NdTaO₄ (space group P2₁) | r²SCAN | cell volume per atom 13.3 Å³ per atom; vs experiment: NdTaO4 (C2/c): volume = 13.12 Å³/atom (diffraction)
In4SnSe2S6 (space group R3m) | r2SCAN+rVV10 | cell volume per atom 24.3 Å³ per atom
BiAsSe₃ (space group P2₁/c) | vdW-DF-cx | cell volume per atom 25.9 Å³ per atom
ZrTaSi2PS (space group P4/nmm) | r²SCAN | cell volume per atom 16.1 Å³ per atom
Sr₅V₃O₁₃ (space group P6₃/m) | HSE06 | cell volume per atom 15.6 Å³ per atom
Li₅AlHF₇ (space group P2₁3) | r²SCAN | cell volume per atom 9.5 Å³ per atom
Tl₂WO₄ (space group P3̄m1) | r2SCAN+rVV10 | cell volume per atom 19.3 Å³ per atom
K₃Y₃Sb₄ (space group I4̄3d) | r²SCAN | cell volume per atom 37.1 Å³ per atom
Zr₃O (space group P6₃/mcm) | r²SCAN | cell volume per atom 18.3 Å³ per atom; vs experiment: Zr3O (R-3c): volume = 17.83 Å³/atom (diffraction)
Sc₇WN₉ (space group P312) | r²SCAN | cell volume per atom 11.6 Å³ per atom
Ta₃Ga₂C₂ (space group R3̄m) | r²SCAN | cell volume per atom 14.0 Å³ per atom
BiZn₇O₃F₁₃ (space group P2₁/m) | r2SCAN+rVV10 | cell volume per atom 11.7 Å³ per atom
ordered Sn₀.₅Ge₀.₅Se₂ (space group I4̄) | r2SCAN+rVV10 | cell volume per atom 29.0 Å³ per atom
cubic antiperovskite Sr₃SiO | r2SCAN+rVV10 | cell volume per atom 25.2 Å³ per atom; vs experiment: Sr3SiO (Pnma): volume = 25.54 Å³/atom (diffraction)
KNi2Si2 (space group I4/mmm) | r²SCAN | cell volume per atom 18.9 Å³ per atom
Cu₂₃ZnAs₇PoS₃₂ (space group Cm) | HSE06 | cell volume per atom 18.8 Å³ per atom